DFT results

When the molybdenum tin selenide MoSnSe4 in P-6m2 is calculated with PBE+D3(BJ), the volume is 22.2 Å³ per atom.
When Ca5Fe2V3O14 in P1 is calculated with PBE+U, the volume is 12.8 Å³ per atom.
In the lab, unstrained C (R-3m) shows a volume of 8.74 Å³/atom (diffraction). We ran GFN1-xTB (tight binding) on 3R graphite (carbon) (+2% (0001) biaxial strain) and found that its volume is 8.9 Å³ per atom.
Measurements on unstrained KMnP (P4/nmm) find a volume of 22.77 Å³/atom (diffraction). We ran PET-OMat-S (machine-learned potential) on KMnP in P4/nmm (-1.5% biaxial strain in the (001) plane) (remark: not the ground state) and found that its volume is 25.2 Å³ per atom.
Measurements on unstrained SrC2N2S2 (C2/c) find a volume of 19.12 Å³/atom (diffraction). We ran PBEsol on SrC2N2S2 in C2/c (-1.6% strain applied along the [010] axis) and found that its volume is 18.5 Å³ per atom.
We ran PBE on the lead mercury sulfide PbHgS2 in R-3m and found that its volume is 24.2 Å³ per atom.
When RbSnBr3 in Pm-3m is calculated with PET-MAD-S 1.6+D3(BJ) (machine-learned potential), the volume is 38.3 Å³ per atom.
When Hf5C4N in R-3m is calculated with MACE-MPA-0 (machine-learned potential), the volume is 12.4 Å³ per atom.
Experiment gives Lu2O3 (I213) a volume of 14.02 Å³/atom (diffraction). When lutetium oxide in P-3m1 is calculated with r2SCAN, the volume is 12.7 Å³ per atom.
In experiments on ZrO2 (Fm-3m), the volume is 10.99 Å³/atom (diffraction). When cubic ZrO2 in Fm-3m is calculated with BLYP, the volume is 11.6 Å³ per atom.
We ran MEAM (force field) on Pt2Cu3 in R-3m and found that its volume is 13.4 Å³ per atom.
We ran AM05 on AlB6N4Sb3 in Cm and found that its volume is 12.1 Å³ per atom.